Bi2PbSnO6 in R-3 by LAK (remark: doubtful: it includes the strain energy of another functional's geometry) -> E_f -1.51 eV/atom
MgTl2N2 in R-3m by PBE+D3 -> E_f 0.24 eV/atom
PrLaMn4Si4 in P4/mmm by DFT-PBE -> E_f -0.54 eV/atom
MgSiSb2 in P4/mmm by DFT-PBEsol -> E_f 0.16 eV/atom
quartz (O2Si) in P3221 by WC -> E_f -2.77 eV/atom [experiment: formation enthalpy = -910.9 kJ/mol, or -3.147 eV/atom (298 K, Kubaschewski thermochemical tables)]
As5In6P in P3m1 by PET-OMAD-S (machine-learned potential) -> E_f -0.19 eV/atom
Hf2NO in R-3m by MACE-MPA-0 (machine-learned potential) -> E_f -2.11 eV/atom
As2CrMn in P-3m1 by SevenNet-l3i5 (machine-learned potential) -> E_f -0.25 eV/atom
AsBiLi2O6 in P4/m by DFT (r2SCAN) -> E_f -1.24 eV/atom
AsBrIn2 in P-6m2 by DFT (LDA) (remark: doubtful: it includes the strain energy of another functional's geometry) -> E_f -0.17 eV/atom
AuCd3 in Pm-3m by DFT-PBEsol -> E_f -0.09 eV/atom
Hg2Mg5S6Te in R3m by DFT-PBEsol -> E_f -0.95 eV/atom
NiZr in Pm-3m by DFT (r2SCAN) -> E_f -0.33 eV/atom [experiment: NiZr (Cmcm): formation enthalpy = -101 kJ/mol, or -0.523 eV per atom (give or take 0.016, by direct synthesis calorimetry)]
F8Li2Ni3 in R-3m by rev-vdW-DF2 -> E_f -2.13 eV/atom
KLaTi2O6 in Fm-3m by DFT-PBEsol -> E_f -3.13 eV/atom
TlVC2 in R3m by AM05 (remark: doubtful: it includes the strain energy of another functional's geometry) -> E_f 1.01 eV/atom